Calculated properties

Compound & Space group & Case & Method & Remark & Result & experimental value \\
\hline
tetragonal Hf3Co5B2 & P4/mbm, no. 127 & - & DFT-PBE & - & magnetic moment 0.00 μB per atom & - \\
ZrSiO4 & Cmc21 & - & DFT-PBE & - & computed band gap 4.97 eV & ZrSiO4 (body-centred tetragonal, I41/amd): band gap = 6.5 eV (approximate experimental value) \\
InB4Sb5 & R3m & - & DFT (LDA) & doubtful & density of states within about 0.2 eV of the Fermi level 0.251 states/eV per atom & - \\
monoclinic ordered Sn0.125Si0.875C & Cm, no. 8 & - & DFT-r2SCAN & doubtful & electron effective mass 0.35 electron masses & - \\
rhombohedral Mn2CrFe3O8 & R-3m, no. 166 & - & PBE+U & - & computed gap between filled and empty bands at the mesh's k-points, which can be wider than the band gap (0 if under 0.1 eV) 1.56 eV & - \\
monoclinic Ta2TiVC4 & C2/m, no. 12 & +1% uniaxial strain along [010] & DFT-PBE & - & computed band gap 0.00 eV & - \\
wurtzite ZnSe & P63mc & - & DFT-r2SCAN & without LO-TO splitting & highest zone-center phonon 214 cm⁻¹ & ZnSe (zincblende, F-43m): highest zone-centre phonon = 207 cm⁻¹ (Raman scattering) \\
orthorhombic Hf2N2S & Immm, no. 71 & - & DFT-r2SCAN & doubtful: it includes the strain energy of another functional's geometry & energy relative to the P63/mmc structure 43.48 meV/atom & - \\
rhombohedral ordered Zr0.8Ti0.2N & R-3m, no. 166 & - & SCAN & - & density of states within about 0.2 eV of the Fermi level 0.335 states/eV per atom & - \\
tetragonal Ba2ScGaO4F2 & I4/mmm, no. 139 & +1% biaxial strain in the (110) plane & DFT (LDA) & - & strain normal to the (110) plane -0.745 % & - \\
BiSbS3 & - & 2D form & DFT-HSE06 & - & computed band gap 1.37 eV & - \\
trigonal GaCI & P-3m1, no. 164 & - & DFT (LDA) & - & volume 18.9 Å³ per atom & - \\